compound	space group	system	method	remark	result	experiment
PdMn₇	Fm3̄m	-3% isotropic strain within the (001) plane	LDA	doubtful	volume 10.4 Å3/atom	-
Ag2Ga2SeSTe2	C2	+1% biaxial strain in the (001) plane	HSE06	without LO-TO splitting	maximum zone-center phonon frequency (no LO-TO splitting) 318 cm^-1	-
Ti₂MoGe₂	C2/m	-	PBEsol	without LO-TO splitting	maximum zone-center phonon frequency (no LO-TO splitting) 299 cm^-1	-
Al	Fm3̄m	shear strain of +3.38% between the [001] and [110] directions	SCAN	-	density of electronic states g(E) within roughly 0.2 eV on either side of the Fermi level 0.370 states/eV per atom; mean Fermi velocity ⟨vF⟩ 15.14 10⁵ m/s; direction-averaged Drude plasma frequency 12.45 eV; ⟨ρλ⟩ (orientational average) 5.237 10⁻¹⁶ Ω m²; E_strained − E_unstrained 1.935 meV atom⁻¹; shear component of the stress tensor 1.518 GPa	unstrained Al (Fm-3m): plasma energy 12.5 eV (by fitting optical data), product of resistivity and mean free path 7.6 10⁻¹⁶ Ω m² (single crystal, by Fuchs' model, residual resistivity against thickness)